Calculated properties

Task: estimate the HSE06 hybrid DFT result for MgPb₂SnSeS₃ (Pm, No. 6).
Answer: volume per atom 25 Å^3/atom

Q: What does r2SCAN meta-GGA give for GaSb (+6.75% [110]/[001] shear strain)?
A: The E_strain is 17.74 meV per atom and the shear stress τ is 2.903 GPa.

Q: What does HSE06 hybrid DFT give for Ru₇Pd (Im3̄m, No. 229)?
A: The DOS within ~0.2 eV of EF is 1.254 states/eV per atom.

Task: estimate the DFT (PBEsol) result for LaTiO (P4/nmm, No. 129).
Answer: DOS within ~0.2 eV of EF 1.093 states/eV per atom, spin polarization near the Fermi level -31.27 % and max. atomic spin moment ms 0.557 μB

Task: estimate the DFT (PBEsol) result for HfZn₃ (Pm3̄m, No. 221) (constrained to the NbZn₃ lattice).
Answer: bulk modulus B0 162 GPa

Q: What does DFT-LDA give for BeCd₄Se₅ (I4̄, No. 82) (constrained to the BeHg₄Se₅ lattice)?
A: The theoretical Eg (direct) is 0.693 eV.

Task: estimate the BEEF-vdW result for GaS (R3̄m, No. 166) (remark: without LO-TO splitting).
Answer: highest phonon wavenumber at q = 0 (without LO–TO splitting) 348 1/cm
Experiment gives GaS (3R rhombohedral R-3m) a highest zone-centre phonon of 362 cm⁻¹ (film, Raman).

Task: estimate the DFT (PBEsol) result for SrCuTeF (P4/nmm, No. 129) (uniaxially strained by -2.4% along [100]).
Answer: volume per atom 20 Å^3/atom